DFT results

In experiments on GaCd2AgS4 (Pmn21), the volume is 23.30 Å³/atom (293 K, diffraction). With r²SCAN, we obtain for wurtz-stannite GaCd₂AgS₄ a mean atomic volume of 24 Å3/atom.

With HSE06, we obtain for RaMnTeO6 (space group P312) (at 6 GPa) a mean atomic volume of 14 Å3/atom.

When TiPbO3 (P4mm) is measured, the volume is 12.68 Å³/atom (298 K, diffraction). With PET-OMAD-S (machine-learned potential), we obtain for cubic TiPbO₃ a mean atomic volume of 12 Å3/atom.

With r²SCAN, we obtain for AlHgZr₂ (space group P4/mmm, tetragonal) a mean atomic volume of 20 Å3/atom.